Q: What does optB88-vdW give for NbPt2 (space group Immm)?
A: The mean atomic volume is 16 Å³ per atom.
When NbPt2 (Immm) is measured, the volume is 15.60 Å³/atom (diffraction).

Task: estimate the r2SCAN result for zinc-blende GaSb (space group F-43m) (+2.25% shear strain between [110] and [001]).
Answer: mean NN distance 2.644 Å, shortest Sb–neighbor distance in the first coordination shell 2.644 Å and d_max from Sb to its first coordination shell 2.669 Å

Task: estimate the MS-B86bl result for Sr2LaNbO6 (space group I4/m).
Answer: E_form -2.9 eV per atom

Q: What does PBEsol give for Sr6S5 (space group C2/m)?
A: The mean atomic volume is 29 Å³ per atom.

Task: estimate the HSE06 result for LaTiBiO6 (space group P312).
Answer: calculated E_g 3.4 eV

Task: estimate the WC result for NaO2F2 (space group C2/m).
Answer: E_form -1.1 eV per atom

Task: estimate the LDA result for Y3ZrO (space group Pm-3m).
Answer: mean atomic volume 21 Å³ per atom

Q: What does HSE06 give for La2O2ClBr (space group P4mm)?
A: The calculated smallest direct gap is 5.586 eV.